Simulation summary

- Bi6SeS2Te6, free-standing 2D crystal: DFT-PBE electron affinity 3.70 eV
- Al2GaB3N3P3 (P31m, No. 157): DFT-PBE (remark: doubtful) static dielectric constant 10.4
- ordered W0.5Mo0.5S2 (R3m, No. 160): DFT (r2SCAN) calculated widest gap near the Fermi level 0.929 eV, calculated gap between filled and empty levels 0.929 eV; vs experiment: W0.5Mo0.5S2 (R3m): band gap = 2.2 eV (nanostructure, 1 layer, 295 K, scanning tunnelling spectroscopy)
- ordered Zr0.5Ti0.5Si, (100) surface slab, about 8 Å thick (on the ordered crystal's own axes), with Hf for the outermost Ti: MS2 work function 3.51 eV
- HfZrS2Se2 (P3m1), Cl substituting for S (next to 3 Hf), 1 in 8: PBE+D3(BJ) substitution energy 0.03 eV
- Cu3AlIn2O6 (C2/m, No. 12): hybrid DFT (HSE06) calculated band gap 2.10 eV
- AlB2-type vanadium diboride, neutral N in an interstitial position, 24-atom cell, B-rich: SCAN (remark: doubtful: it includes the strain energy of another functional's geometry) formation energy 4.88 eV
- bcc indium, (110) slab, 13.5 Å film: RPBE calculated band gap 0.00 eV; vs experiment: bulk In (I4/mmm): band gap = 0 eV (a metal, no gap)
- HfMoN2 (P-6m2): PET-OMat-S (machine-learned potential) shear modulus (Hill average) 124.2 GPa, Young's modulus (Hill average) 325.4 GPa, elastic constant C11 437.9 GPa, elastic constant C12 185.5 GPa, elastic constant C13 208.8 GPa, elastic constant C33 505.9 GPa
- ordered BaHf0.25Ti0.25Zr0.5O3 (I4/mmm, No. 139): MACE-MPA-0 (machine-learned potential) volume 14.7 Å³/atom
- α-LiAlO2 (R-3m), Ge substituting for Al, under +1% of biaxial strain in the (0001) plane ({111} on the underlying cubic axes), 1 in 13: HSE06@PBE calculated widest gap near the Fermi level 4.433 eV, calculated gap between filled and empty levels 1.368 eV, net spin moment of the cell 1 μB, largest spin moment on one atom 0.273 μB
- ordered Al0.625In0.125Ga0.25N (Cm, No. 8): DFT-PBEsol density 4.621 g/cm³, mean distance to the nearest neighbour 1.913 Å, lattice constant a 10.29 Å, lattice constant b 6.359 Å, lattice constant c 7.524 Å, β of the conventional cell 133.0 °